formula, space group, case, theory, remark, result, expt.
NbGeCSi, P3m1, -, vdW-DF-cx, doubtful: it includes the strain energy of another functional's geometry, formation enthalpy 0.17 eV atom⁻¹, -
Cd₂HfGeO₆, R3, -, PET-OMat-S (machine-learned potential), -, lowest optical-branch frequency at the BZ center (negative for an imaginary mode) 61.03 cm⁻¹, -
cubic HfO2, Fm-3m, -, PET-OMat-S (machine-learned potential), -, GH 116.3 GPa; aggregate Young's modulus Y (VRH) 301.6 GPa; C11 559.5 GPa; C12 91.24 GPa; C44 69.82 GPa; νH 0.297, "HfO2 (P21/c): shear modulus = 109.2 GPa (powder, sonic resonance at room temperature); HfO2 (monoclinic, P21/c): Young's modulus = 240 GPa (298 K); HfO2 (phase not stated): Poisson's ratio = 0.25 (bulk value)"
stannite Cu₂HgGeS₄, -, "(001) in-plane biaxial strain of +2%, no out-of-plane cell relaxation", SevenNet-0 (machine-learned potential), -, E_strain 7.526 meV atom⁻¹; mean in-plane stress σ∥ (positive = tensile) 2.808 GPa, -
calcite-type aluminum orthoborate, -, +3% biaxial strain parallel to (0001), vdW-DF-C09, -, mean atomic volume 8.3 Å³ per atom, unstrained AlBO3 (R-3c): volume = 7.91 Å³/atom (diffraction)
CoPd₂Pt, P2/m, -, PET-OMat-S (machine-learned potential), -, lowest optical-branch frequency at the BZ center (negative for an imaginary mode) 57.53 cm⁻¹, -
CdZnTe₂, P3m1, -1.6% biaxial strain parallel to (0001), DFT (PBE), -, lowest optical-branch frequency at the BZ center (negative for an imaginary mode) 33.37 cm⁻¹, -
CsCl-type InRh, Pm-3m, -, DFT (LDA), -, average DOS within approximately ±0.2 eV of the Fermi level 0.575 states/eV per atom; average Fermi velocity 4.000 10⁵ m/s, -
YBaCuFeO₅, P4mm, -1.5% uniaxial strain parallel to [001], DFT (LDA), -, average transverse strain 0.227 %, -
In3GaTeSe3, P3m1, -, PBE+D3(BJ), -, formation enthalpy -0.40 eV atom⁻¹, -
InAlSb₂, Cm, -, WC, -, average DOS within approximately ±0.4 eV of the Fermi level 0.535 states/eV per atom, -
TiSn₃S₄Se₄, C2/m, +2% biaxial strain parallel to (010), SevenNet-l3i5 (machine-learned potential), -, E_strain 3.520 meV atom⁻¹; mean in-plane stress σ∥ (positive = tensile) 1.083 GPa, -
Cd₄ZnS₃Se₂, R3m, "(0001) in-plane biaxial strain of +2.4%, no out-of-plane cell relaxation", DFT (r2SCAN), -, hole effective mass mh* harmonically averaged over directions 0.351 mₑ; E_strain 10.34 meV atom⁻¹; mean in-plane stress σ∥ (positive = tensile) 2.815 GPa, -
Si₂GeSn, R3m, +1.6% uniaxial strain parallel to [11̄00], DFT (PBEsol), -, E_strain 1.976 meV atom⁻¹; uniaxial tensile stress (negative in compression) 1.739 GPa, -
Hf4ZrSe10, P-3m1, -1.6% biaxial strain in the (0001) plane, HSE06@PBE, -, calculated min. direct gap 2.087 eV, -
Sr₂TiSnO₆, Pmm2, under an applied pressure of 5 GPa, PW91, doubtful, hole effective mass mh* harmonically averaged over directions 1.091 mₑ, -
Ti₂Pt₂SiGe, P4̄m2, -2.4% uniaxial strain parallel to [100], DFT (r2SCAN), -, lowest optical-branch frequency at the BZ center (negative for an imaginary mode) 113.8 cm⁻¹, -
AlN, Fm-3m, at 10 GPa, DFT (PBEsol), -, GH 254.4 GPa; aggregate Young's modulus Y (VRH) 596.9 GPa; ΔH relative to the wurtzite (B4) phase -32.06 meV atom⁻¹, "AlN (P63mc) at ambient pressure: shear modulus = 126 GPa (ceramic, hot-pressed), Young's modulus = 320 GPa (ceramic, 170 W/m/K grade substrate)"
TlAlF₄ (thallium tetrafluoroaluminate), P4/mmm, +3% uniaxial strain parallel to [001], DFT (PBEsol), -, lattice parameter a 3.631 Å; length of lattice vector c 6.509 Å; density 5.948 g cm⁻³; mean NN distance 1.997 Å; d_min(Al–first shell) 1.800 Å; d_max from Al to its first coordination shell 1.815 Å, "unstrained TlAlF4 (P4/mmm): a = 3.649, c = 6.414 Å (diffraction); unstrained TlAlF4 (tetragonal, P4/mmm): density = 6.09 g/cm³"
Ru₂GeSi, P2₁, -, r2SCAN+rVV10, -, mean atomic volume 13.6 Å³ per atom, -
TiTaCSi, R3m, at 3 GPa, DFT (PBE), -, volumetric change -1.604 %, -
VFeO₃, R32, -, DFT (PBEsol), -, formation enthalpy -1.78 eV atom⁻¹, -
MgZn₄S₄Se, R3m, -, MACE-MPA-0 (machine-learned potential), -, lowest optical-branch frequency at the BZ center (negative for an imaginary mode) 43.32 cm⁻¹, -
CdAs₂ (cadmium diarsenide), I4₁22, +1% biaxial strain parallel to (001), PW91, -, lowest optical-branch frequency at the BZ center (negative for an imaginary mode) 48.09 cm⁻¹, -